Formula	Symmetry	Method	Remark	Static dielectric constant	measured
thenardite (disodium sulfate)	-	B3LYP	-	5.9	static permittivity = 7.9 (298 K)
Ba2TbNbO6	I4/m	B3LYP	-	49.0	Ba(Tb0.5Nb0.5)O3 (alloy): static permittivity = 39 (ceramic, microwave frequency)
cobaltous bromide (CoBr₂)	P3̄m1, trigonal	BLYP	it relaxed far from the starting structure	5.8	-
BaSi2O5	Pnma	r²SCAN+D4	-	7.5	static permittivity = 6.7 (polycrystal, 92% dense, Hakki-Coleman resonator)
zinc-blende CuCl	F-43m	revPBE+D3	-	7.2	static permittivity = 7.9 (γ)
BaTm₂ZnO₅	Pnma, orthorhombic	r²SCAN+rVV10	-	17.2	static permittivity = 16.1 (at 9.9 GHz)
bixbyite scandium sesquioxide	-	PBE0	-	14.7	static permittivity = 14 (bixbyite)
LiMgPO4	Pnma	PBE	-	8.2	static permittivity = 6.4 (ceramic, microwave, sintered at 950 C for 2 h)
MgTe₂O₅	Pbcn, orthorhombic	r²SCAN+D4	-	14.7	static permittivity = 10.5 (ceramic, at 5.3 GHz)
lithium copper vanadate (LiCuVO₄)	Imma, orthorhombic	revPBE+D3	-	14.1	static permittivity = 7.4 (single crystal, along a, 2 K, linear background of quasi-static polarisation loops)
BaZnF4	Cmc21	B3LYP	-	13.4	-
strontium tantalum gallium silicate (Sr₃Ga₃TaSi₂O₁₄)	P321, trigonal	r2SCAN	-	13.8	static permittivity = 11.8 (langasite type, single crystal, along a, 298 K)
eulytine (bismuth orthosilicate)	-	PBE	-	16.5	static permittivity = 13.3 (ceramic, sintered at 900 °C, loss given at 15 GHz)
magnesium ferrite (MgFe₂O₄)	Imma, orthorhombic	PBE0	-	14.4	MgFe2O4 (Fd-3m): static permittivity = 8.5 (298 K)
CsCl-type caesium iodide	-	HSEsol	-	7.5	static permittivity = 6.59
yttrium aluminum garnet (Y₃Al₅O₁₂)	-	PBE0	-	11.1	static permittivity = 10.8 (garnet, ceramic)